Calculated properties

Formula & Space group & System & lab value & Method & Average volume per atom [Å³/atom] \\
\hline
Rh5RuAl6 & Cmmm & - & - & SevenNet-l3i5 (machine-learned potential) & 13.5 \\
rhombohedral LaFCl₂ & R3m & at p = 8 GPa & - & HSE06+D3 & 19.9 \\
TlSbF6 & R-3 & - & - & MS1 & 17.1 \\
orthorhombic In₃S₄ & Cmmm & uniaxial strain ∥ [010]: -2% & unstrained In3S4 (Fd-3m): volume = 22.02 Å³/atom (diffraction) & vdW-DF-cx & 22.7 \\
tetragonal Cs₂SrCdSb₂ & P4̄m2 & - & - & r²SCAN & 41.9 \\
monoclinic Sb₈Se₅STe₆ & Cm & uniaxial strain ∥ [100]: -1.5% & - & r2SCAN+D3(BJ) & 29.2 \\
trigonal LaMnSbO₆ & P312 & at p = 3 GPa & - & PBEsol+U & 12.9 \\
tetragonal BeZnSi₂As₄ & I4̄ & - & - & PBEsol & 20.1 \\
triclinic SrCa₂In₂As₄ & P1̄ & C2/m ordering & - & PBEsol & 28.3 \\
monoclinic C₄H₇BrINTe₂ & Cc & at p = 3 GPa & - & r²SCAN & 14.0 \\
orthorhombic YRuPd & Imma & - & - & PET-OMat-S (machine-learned potential) & 18.4 \\
Ti6InSn & Pm-3 & - & - & PBEsol & 17.4 \\
RaMgBiH & P3m1 & - & - & PET-MAD-S 1.6 (machine-learned potential) & 29.4 \\
tetragonal Ir₅Ni₃ & I4̄m2 & -2.4% (001) biaxial strain & - & r²SCAN & 12.7 \\
trigonal ordered CdSe₀.₅Te₀.₅ & P3m1 & - & - & optB88-vdW & 32.7 \\
scheelite-type LuVO₄ & - & uniaxial strain ∥ [100]: +2.4% & unstrained LuVO4 (I41/amd): volume = 12.80 Å³/atom (298 K, diffraction) & PBEsol & 11.3 \\